| compound | symmetry | system | method | result | measured |
|---|---|---|---|---|---|
| perovskite gadolinium manganite | - | - | DFT (PBE) | volume 11.8 Å³/atom | volume 11.59 Å³/atom (diffraction) |
| B3Cd4LuO10 | Cm, monoclinic | with r2SCAN cell and atomic positions | HSE06 with spin-orbit coupling | computed band gap 3.73 eV | - |
| rhombohedral bismuth telluride | - | - | OFR2 | longitudinal speed of sound 2.36 km/s; transverse speed of sound 1.41 km/s; Debye temperature 135 K | longitudinal speed of sound 2600 m/s, or 2.6 km/s (bulk reference value), transverse speed of sound 1.55 km/s (polycrystal, 300 K, resonant ultrasound), Debye temperature 155 K (calorimetric, low-temperature limit) |
| As2EuIn2 | P6_3/mmc, hexagonal | - | hybrid DFT (HSE06) | lattice constant a 4.240 Å; lattice constant c 18.052 Å | a = 4.205, c = 17.887 Å (hexagonal) |
| monoclinic boron sulfide | P2_1/c, monoclinic | - | HSEsol | lattice constant a 4.138 Å; lattice constant b 10.759 Å; lattice constant c 18.859 Å; cell angle β 96.18 degrees | - |
| In2Te3 | Imm2 | on the r2SCAN+rVV10 structure | G₀W₀@r2SCAN | computed least direct gap 1.25 eV | In2Te3 (F-43m): smallest direct gap 1.14 eV (298 K) |
| O20P5Rb3Ti3 | Pca2_1, orthorhombic | - | r2SCANh | volume 13.8 Å³/atom | - |
| rhombohedral tetracesium lead hexabromide | - | - | r2SCAN+rVV10, harmonic | highest phonon at Γ with LO-TO splitting 131 cm⁻¹ | - |
| trigonal magnesium bismuthide | - | - | DFT (PBE) | bulk modulus 36 GPa | bulk modulus 38.4 GPa (resonant ultrasound spectroscopy) |
| UO2 | Fm-3m | - | DFT (r2SCAN) | volume 13.6 Å³/atom | volume 13.63 Å³/atom (diffraction) |
| Fe3C-type Pd3Si | - | - | RPBE | formation energy -0.59 eV/atom | formation enthalpy -253 kJ/mol (298 K) |
| BaMn2Sb2 | I4/mmm, tetragonal | - | r2SCAN+rVV10 | spin moment of Mn 4.12 μB | ordered moment 3.83 μB (for Mn, at 6 K, by neutron diffraction, on a single crystal) |